| formula | space group | case | observed | functional | remark | result |
|---|---|---|---|---|---|---|
| hcp Os | - | (10-11) surface, 12.5 Å slab | - | r2SCAN | - | density of states within about 0.2 eV of the Fermi energy 0.784 states/eV per atom |
| Na2H | P-3m1 | V(Na)^{0} defect, 27-site supercell | - | r2SCAN | - | density of states within about 0.4 eV of the Fermi energy 0.160 states/eV per atom |
| Bi4Sb2Te3S6 | - | two-dimensional crystal | - | PET-OMAD-S (machine-learned potential) | - | formation enthalpy -0.2 eV/atom |
| rock-salt ScN | Fm-3m | (110) surface, 9.5 Å slab | - | PET-OMAD-S (machine-learned potential) | - | γ_surf 2.8 J/m² |
| ordered Mg0.5Zn0.5O | R3m | V(Zn)^{0} defect, supercell size: 28 atoms, reference: pure elements | - | PBEsol | - | defect formation energy 5.9 eV |
| Cs2SiF6 | Fm-3m | Sb(Si) defect, substituted fraction x = 1/4 | - | PET-OMat-S+D3(BJ) (machine-learned potential) | - | ΔE_sub 5.4 eV |
| ZnSiN2 | P3m1 | (11-20) surface, 9.1 Å film | - | PBE | - | IP 5.1 eV |
| Mn2CoNiP2 | P2_1/m | Fe(Mn) defect (site 1 of 2), with 12.5% iron | - | LDA | - | density of states within about 0.4 eV of the Fermi energy 0.720 states/eV per atom; spin polarisation near the Fermi level -35.87 %; total magnetization of the cell 18.12 μB; maximum site-projected spin moment 2.291 μB |
| Ca6BiSiN2 | Fm-3m | V(Ca)^{0} defect, supercell size: 40 atoms, reference: pure elements | - | PBEsol | - | defect formation energy 4.0 eV |
| KH2N | P2_1/m | V(H)^{0} defect, 32-site supercell | - | PBEsol | - | total magnetization of the cell 1 μB; maximum site-projected spin moment 0.850 μB |
| TaMoS2Se2 | P-6m2 | - | - | r2SCAN | - | density of states within about 0.4 eV of the Fermi energy 0.407 states/eV per atom |
| fluorite-type Al2Cu | - | V(Al)^{0} defect, 24-site supercell | - | r2SCAN | - | density of states within about 0.4 eV of the Fermi energy 0.321 states/eV per atom |
| KO3Cl | Pnma | (100) surface, 13.8 Å film | - | PBEsol | doubtful: it includes the strain energy of another functional's geometry | γ_surf 0.1 J/m² |
| Ga2GeSiO7 | Cm | (010) surface, 8.2 Å slab | - | PBE | doubtful: it includes the strain energy of another functional's geometry | γ_surf 1.0 J/m² |
| TaRuCoAl | P4mm | (110) surface, 6.6 Å slab | - | revPBE | doubtful: it includes the strain energy of another functional's geometry | γ_surf 1.8 J/m² |
| WTiMoS6 | P3m1 | As(S) defect (site 5 of 6), with 16.7% arsenic | - | r2SCAN | - | density of states within about 0.4 eV of the Fermi energy 0.472 states/eV per atom |
| GeSc2Se2Te2 | Imm2 | (010) surface, 8.5 Å slab | - | PW91 | - | E_vac − E_CBM 4.2 eV |
| atokite (Pd3Sn) | - | - | - | HSE06 | - | theoretical band-gap energy 0.0 eV |
| Sb3GaSe4Te2 | Cm | - | - | PET-MAD-S 1.6+D3(BJ) (machine-learned potential) | without LO-TO splitting | top zone-centre optical mode 206 cm^-1 |
| NbV | Cmmm | (010) surface, 13.9 Å slab | - | PBE | - | work function 4.5 eV |
| fluorite CdF2 | - | (110) surface, 5.8 Å slab | bulk CdF2 (Fm-3m): smallest direct gap = 8.7 eV | HSE06@PBE | - | theoretical smallest valence-to-conduction band gap at the same k-point 4.941 eV |
| trigonal Te | P3_121 | (0001) surface, 17.9 Å slab | - | LDA | - | average distance from each atom to its closest neighbor 3.028 angstrom; film thickness (nucleus to nucleus) 15.34 angstrom; shortest nearest-neighbor distance 3.015 angstrom |
| PtGe2 | Pnnm | neutral Pt vacancy, 24-atom cell | - | revPBE | - | density of states within about 0.4 eV of the Fermi energy 0.389 states/eV per atom |
| HfTiAg | I4mm | - | - | PBEsol | - | theoretical band-gap energy 0.0 eV |
| CoNiB2 | Amm2 | - | - | PBEsol | - | formation enthalpy -0.4 eV/atom |
| Mn2CdSi | P4/mmm | (110) surface, 5.8 Å slab | - | LDA | - | magnetization M 1.4 μ_B/atom |
| double perovskite Sr2NiWO6 | I4/m | F(O) defect (6-fold site), substituted fraction x = 1/18 | - | PBE | doubtful: it includes the strain energy of another functional's geometry | ΔE_sub -0.4 eV |
| ZnS | - | (110) film, about 10 Å thick, with Te for the outermost S | - | BLYP+U | - | IP 4.4 eV |
| wurtzite CdO | - | (10-10) surface, 12.6 Å slab | CdO (Fm-3m): mean surface energy = 0.5 J/m² (rough surface enthalpy from heat of dissolution of powder, heat of solution calorimetry) | PBE+D3(BJ) | doubtful: it includes the strain energy of another functional's geometry | γ_surf 1.1 J/m² |
| ordered Hf0.5Ti0.5Si | P2_1/m | - | - | PET-OMAD-S (machine-learned potential) | - | formation enthalpy -0.9 eV/atom |
| In3As2Sb | P1 | Mg(In) defect (site 4 of 6), substituted fraction x = 1/12 | - | PBEsol | - | lattice constant a 4.301 angstrom; lattice constant b 7.719 angstrom; c-axis lattice parameter 11.70 angstrom; avg. dopant–NN distance (4 neighbors) 2.684 angstrom; relative variation of the volume per atom -0.727 % |
| BiSeI | Pnma | Sb(Bi) defect, substituted fraction x = 1/8 | - | PBE | - | lattice constant a 8.830 angstrom; lattice constant b 4.243 angstrom; c-axis lattice parameter 12.04 angstrom; avg. dopant–NN distance (5 neighbors) 2.948 angstrom; relative variation of the volume per atom -0.468 % |